| formula | space group | case | experiment | functional | calculated bandgap [eV] |
|---|---|---|---|---|---|
| tungsten trisulfide | Pm-3m, No. 221 | biaxially strained by +4.5% in the (001) plane, cell otherwise fixed | - | rSCAN | 0.0 |
| Ti3Si3S2O2 | C2, No. 5 | - | - | GGA-PBE | 0.0 |
| zirconium hafnium niobium nitride (ZrHf2NbN4) | Cmmm, No. 65 | +2.4% [010] uniaxial strain | - | GGA-PBEsol | 0.0 |
| Pb2HfTiO6 | I4/m | +1.6% biaxial strain in the (001) plane | - | GLLB-SC | 3.9 |
| In3As2Sb | P1, No. 1 | +0.75% biaxial strain parallel to (010) | - | LDA | 0.0 |
| rock salt sodium fluoride | - | - | band gap = 11.5 eV (approximate value) | TPSS | 6.6 |
| InGa5N4As2 | Cm, No. 8 | -3% [010] uniaxial strain | - | GGA-PBEsol | 0.0 |
| aluminum indium gallium arsenide (AlIn2GaAs4) | P-42m, No. 111 | +0.8% [001] uniaxial strain | - | HSE06@PBE | 0.9 |
| Ge3Si3N8 | P-6 | -1% biaxial strain in the (0001) plane | - | GGA-PBEsol | 3.3 |
| CoNiGeSi | Pmm2 | -1.5% uniaxial strain along [100] | - | GGA-PBEsol | 0.0 |
| zirconium titanium nitride (ZrTiN) | Cmmm, No. 65 | +2% [010] uniaxial strain | - | LDA | 0.0 |
| Co3Ni3Cd2N2 | Pmmm | - | - | HSE | 0.0 |
| WSSe | P-6m2, No. 187 | -1% biaxial strain parallel to (0001) | WSSe (P3m1): optical gap = 1.84 eV (film, 1 layer, photoluminescence band centre) | r²SCAN | 1.0 |
| Sb2Te2Se | - | atomically thin sheet, biaxially strained in plane by +4% | - | GGA-PBEsol | 0.5 |
| rock salt scandium nitride | Fm-3m, No. 225 | +2% biaxial strain parallel to (001) | unstrained ScN (Fm-3m): band gap = 0.9 eV | GGA-PBE | 0.0 |
| Ni3In2Bi2 intermetallic | C2/m, No. 12 | - | - | TPSS | 0.0 |
| InPb intermetallic | Pm-3m, No. 221 | - | InPb (phase not stated): band gap = 0 eV (a metal, no gap) | PW91 | 0.0 |
| Ir3CuAl12 intermetallic | Pmm2, No. 25 | under 10 GPa pressure | - | LDA | 0.0 |
| Ba2ZrTiO6 | Fm-3m | +1.5% biaxial strain in the (001) plane, other dimensions held | unstrained Ba2ZrTiO6 (alloy, Pm-3m): band gap = 3.3 eV (diffuse reflectance) | GW (G0W0 from PBE) | 3.7 |
| indium gallium aluminum phosphide (InGaAl2P4) | Pm, No. 6 | uniaxial [010] strain of +1.5%, laterally clamped | - | HSE06@PBE | 2.2 |
| GaTe | - | sheet, +2.4% biaxial strain in its plane | - | HSE06@PBE | 2.0 |
| TiSeTe | - | sheet | - | HSE | 0.0 |
| Na4H3F | P4/mmm, No. 123 | under +0.75% shear between [110] and [001] | - | LDA | 3.6 |
| strontium hafnium manganese oxide (Sr3HfMn2O9) | P4mm, No. 99 | -0.75% biaxial strain parallel to (001) | - | HSE | 0.0 |
| Ga4TeSeS2 | P3m1, No. 156 | - | - | HSE06@PBE | 0.9 |
| HfReS3Se | P3m1 | +3% shear strain between [1-100] and [0001] | - | PBE+D3(BJ) | 0.0 |
| gallium aluminum nitride (Ga2AlN3) | Cm, No. 8 | - | Ga2AlN3 (alloy, P63mc): band gap = 4.09 eV (film, photoluminescence peak) | PBE0@PBE | 4.3 |
| barium gold aluminum chloride (Ba2AuAlCl8) | P4mm, No. 99 | - | - | PBE+D3(BJ) | 0.0 |
| indium gallium aluminum arsenide (InGa2Al3As6) | Pm, No. 6 | under +3% shear between [010] and [001] | - | HSE06@PBE | 1.4 |
| palladium aluminum lead bromide (Pd3AlPb2Br2) | Imm2, No. 44 | under 4.5 GPa pressure | - | rev-vdW-DF2 | 0.0 |
| Bi2O2ICl | Pmn21 | - | Bi2O2ICl (alloy, P4/nmm): band gap = 1.86 eV (optical absorption edge) | HSE06@PBE | 2.8 |
| Ba2MnNiO6 | P4/mmm | +1% uniaxial strain along [110] | - | GGA-PBEsol | 0.0 |